{"compound": "LiMgPdSn-type CrFeCoGe", "method": "SCAN+rVV10", "remark": "doubtful: the cells may be in different spin or electronic states, so their differences needn't come from the stated change", "magnetic moment per atom [μB per atom]": 0.8, "measured": "saturation moment per atom 0.7625 μB (polycrystal, 1.8 K, VSM)"}
{"compound": "Mg3HfTi2Ag6", "space_group": "Cmmm, #65", "system": "same cell size and shape as Mg3HfTi2Pd6", "method": "PBEsol", "magnetic moment per atom [μB per atom]": 0.2}
{"compound": "NbFeIrNi", "space_group": "Pmmm, #47", "system": "FM configuration", "method": "PBEsol", "magnetic moment per atom [μB per atom]": 0.4}
{"compound": "Cr2FeGaN", "space_group": "P4/mmm, #123", "method": "rMS-RPBEl", "magnetic moment per atom [μB per atom]": 0.7}
{"compound": "Mn2ZnAu3", "space_group": "Cmmm, #65", "method": "PBEsol", "magnetic moment per atom [μB per atom]": 0.0}
{"compound": "Fe5Sn2Si", "space_group": "Cmmm, #65", "system": "uniaxial strain ε = +3% along [010]", "method": "PBEsol", "remark": "not the ground state", "magnetic moment per atom [μB per atom]": 0.2}
{"compound": "FeAu8", "space_group": "I4/mmm, #139", "method": "LDA", "magnetic moment per atom [μB per atom]": 0.3}
{"compound": "Cr4IrCoSi2", "space_group": "P-4m2, #115", "method": "PBEsol", "remark": "doubtful", "magnetic moment per atom [μB per atom]": 0.3}
{"compound": "Tm2O2S", "space_group": "P-3m1, #164", "method": "PBEsol", "magnetic moment per atom [μB per atom]": 0.8}
{"compound": "Cs3MoO8", "space_group": "I-42m", "method": "r2SCAN", "magnetic moment per atom [μB per atom]": 0.1}
{"compound": "CrPt2Cu", "space_group": "P4/mmm, #123", "method": "PBEsol+SOC", "magnetic moment per atom [μB per atom]": 0.0}
{"compound": "Fe2Pd5", "space_group": "Immm, #71", "system": "same cell size and shape as Fe2Co5", "method": "PBEsol", "magnetic moment per atom [μB per atom]": 0.9}
{"compound": "RhNi3Cu4", "space_group": "I4/mmm, #139", "method": "LDA", "magnetic moment per atom [μB per atom]": 0.1}
{"compound": "PdNi", "space_group": "Cmcm, #63", "system": "opposite spins on successive (100) layers", "method": "PBEsol", "magnetic moment per atom [μB per atom]": 0.0}
{"compound": "NbCu3", "space_group": "Pm-3m, #221", "method": "HSE06", "remark": "doubtful", "magnetic moment per atom [μB per atom]": 0.7}
{"compound": "SrFe2O6", "space_group": "P6_3/mcm, #193", "method": "PBEsol", "remark": "not the ground state", "magnetic moment per atom [μB per atom]": 0.7}